First-principles data

With HSE06, we obtain for Ir2Te4Zn [Fd-3m] a calculated band-gap energy of 1.04 eV.

With G0W0 with the Bethe-Salpeter equation (from r2SCAN), we obtain for As4S5 [P21/m] (remark: estimated for the indirect exciton, with the direct one at 2.83 eV) a calculated optical energy gap from BSE on top of G0W0 of 2.46 eV.

With PBEsol, we obtain for CdNTi3 [Pm-3m] a mass per unit volume of 6.34 g/cm^3, a signed distance to the hull of all other phases (positive above) of -4 meV/atom and a DOS at the Fermi level of 0.92 per eV per atom.

Calculations on Al2O13Zr5 [P2/m] with r2SCANh yield a magnetic moment per atom of 0.00 μB/atom.

Calculations on a (112) slab of Al4CuSc [P4/mmm] with r2SCAN yield a specific surface energy of 1.37 J/m^2.

Calculations on AsRb2Te2 [C2/m] with r2SCAN yield a cell volume per atom of 42.5 Å3/atom.

With HSE06, we obtain for AlBO3 [Cc] a magnetic moment per atom of 0.00 μB/atom.

With r2SCAN+rVV10, we obtain for BeS3Si [I-42d] a formation enthalpy of -0.91 eV/atom.

With anisotropic Eliashberg theory in r2SCAN, we obtain for Cu4Ga3Ge [R3] a superconducting transition temperature from anisotropic Eliashberg theory with the r2SCAN functional of 2.8 K.

With r2SCAN, we obtain for Na2BaMo2O8 [C2/c] a shear modulus of 10 GPa and a modulus of elasticity of 26 GPa.

With a Pourbaix diagram (r2SCAN, with tabulated energies of ions and oxides), we obtain for α-O2Te [P4_12_12] (pH: 7) a Gibbs free energy relative to the stable Pourbaix phases at 1.23 V and pH 7 of 0.26 eV/atom, a fraction of atoms, not counting oxygen and hydrogen, that pass into solution or the gas phase at pH 7 and a potential of 1.23 V of 100 % and a volume of oxygen-bearing solid decomposition products relative to the original volume at 1.23 V and pH 7 of 0.0.

Calculations on F2K2NbO4W [P4/mmm] with a learned potential, on a structure that the potential relaxed and DFT didn't yield a MLIP-relaxed volume (no DFT relaxation) of 13.17 Å3/atom, an E_f (MLIP energy and geometry, not DFT-relaxed) of -2.424 eV/atom and a ML-potential decomposition energy (negative if stable, structure relaxed by the potential and not by DFT) of 261 meV/atom.

With Boltzmann equation in PET-MAD, on a structure that the potential relaxed and DFT didn't, we obtain for AlBe2LiS4 [I-42m] (temperature: 300) an off-diagonal share of the lattice thermal conductivity at 300 K in an MLIP-based BTE calculation of 0.40 %, a four-phonon scattering rate normalized to the total rate for heat-carrying phonons at 300 K (BTE with MLP force constants) of 6.0 %, a phonon mean-free-path at a normalised accumulated thermal conductivity of 0.5 at 300 K (Peierls–Boltzmann equation, ML interatomic potential) of 146.0 nm, a phonon thermal conductivity along a at 300 K from the BTE with MLIP force constants of 39.11 W/(m K), a MLIP-based phonon thermal conductivity in the b direction at 300 K from Boltzmann transport theory of 39.11 W/(m K) and a c-axis lattice thermal conductivity at 300 K from the Boltzmann transport equation with a machine-learned potential of 43.04 W/(m K).

With r2SCAN, we obtain for Te2Y [P4/nmm] a cell volume per atom of 29.4 Å3/atom.

Calculations on KNaO6OsRu [R-3] with r2SCAN+rVV10 yield a cell volume per atom of 13.3 Å3/atom.

Calculations on AlCs3O3 [P2_1/c] with r2SCAN yield a magnetic moment per atom of 0.00 μB/atom.